Task: estimate the SCAN result for HfRuSn (F4̄3m, no. 216).
Answer: cell volume per atom 20.6 A^3/atom

Task: estimate the DFT (LDA) result for L12 Ag₃In (+5.4% [110]/[001] shear strain).
Answer: lowest optical-branch frequency at the BZ center (negative for an imaginary mode) 95.05 cm⁻¹

Task: estimate the PET-OMat-S (machine-learned potential) result for hexagonal MnCoGe (P63/mmc).
Answer: cell volume per atom 12.3 A^3/atom

Task: estimate the DFT (r2SCAN) result for Hg4Zn2SeTe5 (Cm).
Answer: average nearest-neighbor distance around Zn (CN = 4) 2.655 Å

Q: What does DFT-PBEsol give for L12 Pt₃Sn?
A: The cell volume per atom is 16.1 A^3/atom.
Measurements on it find a volume of 16.00 Å³/atom (diffraction).

Task: estimate the rVV10 result for CdI2-type HfS₂ (pressure: 4 GPa).
Answer: lowest optical-branch frequency at the BZ center (negative for an imaginary mode) 150.5 cm⁻¹

Q: What does DD-r2SCANH give for Ba2SiO4 (Fddd)?
A: The calculated lowest direct band-gap energy E_dir is 7.396 eV.

Task: estimate the SCAN result for PtCoO₂ delafossite (+2.4% (0001) biaxial strain).
Answer: calculated electronic band gap 0.00 eV
In experiments on unstrained PtCoO2 (delafossite 3R, R-3m), the band gap is 0 eV (metallic, no gap).

Task: estimate the PET-MAD-S 1.6 (machine-learned potential) result for SrBrCl (P4/mmm, no. 123) (2/2 superlattice).
Answer: isotropic average of the lattice thermal conductivity tensor at 300 K 1.431 W/(m·K), in-plane (⊥ c) lattice thermal conductivity at 300 K 1.607 W/(m·K), c-axis lattice thermal conductivity at 300 K 1.077 W/(m·K) and lattice thermal conductivity (κxx + κyy + κzz)/3 at 300 K with one isotope per element 1.433 W/(m·K)

Q: What does SevenNet-0 (machine-learned potential) give for BaCoNiSb2 (I-4m2) (remark: without LO-TO splitting)?
A: The highest-frequency Γ mode without LO–TO splitting is 176 cm⁻¹.

Q: What does DFT-PBEsol give for Ta2V4C3 (P3m1)?
A: The G_Hill is 119.8 GPa, the Young's modulus (Voigt–Reuss–Hill average) is 308.6 GPa, the C11 is 471.1 GPa, the C12 is 145.9 GPa, the C13 is 119.7 GPa and the C33 is 472.2 GPa.

Q: What does DFT (r2SCAN) give for Au₄AgIn (C2/m, no. 12)?
A: The cell volume per atom is 18.1 A^3/atom.

Task: estimate the TM result for LuGdO₄ (Cm, no. 8).
Answer: mh* (harmonic average over directions) 2.215 m0 and maximum spin magnetic moment on a single atom 6.747 Bohr magnetons

Task: estimate the hybrid DFT (HSE06) result for Y₂NBi (P4/nmm, no. 129) ((110)-plane biaxial strain: +2%, cell clamped out of plane).
Answer: E_strained − E_unstrained 10.61 meV atom⁻¹ and average in-plane normal stress (+ tensile, − compressive) 3.467 GPa

Q: What does DFT-PBEsol give for RuPt (P4/mmm, no. 123)?
A: The lowest optical-branch frequency at the BZ center (negative for an imaginary mode) is 163.7 cm⁻¹.

Task: estimate the PET-OMAD-S (machine-learned potential) result for Sc₃In₃Al₂N₈ (P2/m, no. 10) (-2% strain applied along the [010] axis).
Answer: cell volume per atom 10.9 A^3/atom

Task: estimate the DFT-PBEsol result for Ca₂PCl (R3̄m, no. 166).
Answer: ρ 2.469 g/cm^3, average distance from each atom to its closest neighbor 2.852 Å, a-axis lattice constant 4.135 Å, unit-cell parameter c 19.97 Å and average distance from the Ca site to its 6 nearest neighbors 2.916 Å

Q: What does mBEEF give for ZrCu2Hg (Fm-3m)?
A: The N(E) within ~0.2 eV of EF is 0.322 states/eV per atom and the average vF is 5.921 10⁵ m/s.

Task: estimate the WC result for K₂NaLiSSe (Pmm2, no. 25).
Answer: ΔEf -1.14 eV atom⁻¹

Task: estimate the DFT-PBEsol result for La₃TaO₇ (C222₁, no. 20) (remark: without LO-TO splitting).
Answer: highest-frequency Γ mode without LO–TO splitting 807 cm⁻¹

Task: estimate the DFT (r2SCAN) result for YLu5WO12 (P1).
Answer: maximum zone-centre phonon frequency ω_max of the modelled cell 804.8 cm⁻¹ and mixing enthalpy with respect to R3̄ Y₆WO₁₂ and R3̄ Lu₆WO₁₂ 0.909 meV atom⁻¹

Q: What does optPBE-vdW give for Ba₂CaSnSe₃S (Pm, no. 6)?
A: The cell volume per atom is 31.4 A^3/atom.

Q: What does HSEsol give for CoNi₃Pt₂ (P3m1, no. 156)?
A: The magnetic moment is 0.84 μB/atom.

Q: What does hybrid DFT (HSE06) give for NbTiMo₄ (Cmm2, no. 35)?
A: The cell volume per atom is 15.8 A^3/atom.

Task: estimate the DFT (r2SCAN) result for Zr2ReRh (P4/mmm).
Answer: N(E) within ~0.2 eV of EF 0.284 states/eV per atom

Task: estimate the hybrid DFT (HSE06) result for Hg₂CuSbS₄ (I4̄2m, no. 121) (remark: doubtful).
Answer: electron effective mass 0.55 m0

Task: estimate the hybrid DFT (HSE06) result for Ca2CuZn3 (R-3m).
Answer: cell volume per atom 20.1 A^3/atom

Task: estimate the evGW0@r2SCAN result for CuAgCdGeS2Te2 (C2) (on the lattice of CuAgCdSiS2Te2).
Answer: calculated lowest direct band-gap energy E_dir 0.610 eV

Task: estimate the rSCAN result for VMo (Pm3̄m, no. 221).
Answer: cell volume per atom 14.3 A^3/atom

Task: estimate the DFT-PBEsol result for MgHgS2 (P3m1).
Answer: mh* (harmonic average over directions) 0.300 m0, G_Hill 16.11 GPa, Young's modulus (Voigt–Reuss–Hill average) 44.27 GPa, ΔE (vs. P4̄m2 phase) 2.25 meV atom⁻¹ and Hill-averaged Poisson ratio 0.374

Task: estimate the AM05 result for Ta₄Nb₃ (P6/mmm, no. 191) (-1.2% (0001) biaxial strain) (remark: doubtful).
Answer: E_strained − E_unstrained 5.282 meV atom⁻¹

Task: estimate the PBE0-1/3 result for GaAl₂As₃ (P3m1, no. 156) (-2% (101̄0) biaxial strain).
Answer: calculated electronic band gap 2.97 eV